FeCoAl₁₂ (Amm2) by r²SCAN => width of hyperbolic range 0.00 eV, mean interband ε2 from 800 to 2500 nm 58
InGa₂TiBr₆ (P1̄) by HSE06 => calculated band gap 1.2 eV
YRuIrGa2 (I-4m2) by r²SCAN => states at Fermi level with spin-orbit coupling 0.25 per eV per atom
Mg15Sn (P-6m2) by r²SCAN => colour CIELAB (L*) 95, colour CIELAB (a*) 0.00, colour CIELAB (b*) 0.00, colour CIELAB (C*) 0.00
FeCoAl2 (P4/mmm) by r²SCAN => volume 12 Å³ per atom
PbCeAg2Br8 (P-1) by HSE06 => calculated least direct gap 1.39 eV, calculated band gap with spin-orbit coupling 1.22 eV, calculated least direct gap with spin-orbit coupling 1.22 eV
Pb₂WO₅ (C2/m) by HSE06 => calculated least direct gap 4.29 eV, calculated band gap with spin-orbit coupling 3.88 eV, calculated least direct gap with spin-orbit coupling 4.18 eV; vs lab value: optical gap 3.9 eV (at an unstated temperature, by ultraviolet and visible reflectance, on a powder); Pb2WO5 (C2/c): band gap 3.4 eV (powder, UV/Vis reflectance edge)
Mn₂Pd₈Te (C2/m) by r²SCAN (remark: metallic, and in good metals electrons carry most of the heat) => bulk over shear modulus 3.59, longitudinal sound speed 4.40 km/s, transverse sound speed 1.98 km/s, mean sound speed 2.23 km/s, Debye temperature 267 K, minimum lattice thermal conductivity 0.75 W/(m K)
RbK₂Cu₂Cl₆ (C2/m) by r²SCAN+U+rVV10 => mean Bader charge (Rb) 0.88 e, mean Bader charge (K) 0.86 e, mean Bader charge (Cu) 0.78 e, mean Bader charge (Cl) -0.69 e
AgGa₆Al (P1̄) by r²SCAN => field gradient Vzz (Ag) 6.21 ×10²¹ V/m², field gradient's asymmetry (Ag) 0.06, field gradient Vzz (Al) -1.73 ×10²¹ V/m², field gradient's asymmetry (Al) 0.68, quadrupole coupling size (Al) 6.13 MHz, highest NQR line (Al) 1.71 MHz
Sc₉MgHf₂ (P4/mmm) by r²SCAN => volume 24 Å³ per atom
Si2Te3S (Cm) by r²SCAN+SOC => valence spin splitting 32 meV, conduction spin splitting 3 meV, conduction spin splitting coefficient α 0.12 eV Å
Pd3Cu3Al2 (Pmmm) by r²SCAN => calculated band gap 0.0 eV
Ti₄NbN (C2/c) by r²SCAN => mean Bader basin volume (Ti) 13.5 Å³, mean Bader basin volume (Nb) 26.3 Å³, mean Bader basin volume (N) 11.2 Å³
Y₂BiGaS₆ (P2₁/m) by r²SCAN+rVV10 => elastic constant (C44) 28.8 GPa, elastic constant (C55) 11.5 GPa, elastic constant (C66) 11.0 GPa, elastic constant (C15) 3.0 GPa, elastic constant (C25) -1.9 GPa, elastic constant (C35) -3.2 GPa
In₆SnI₈ (R3̄) by r²SCAN+rVV10 => volume 41 Å³ per atom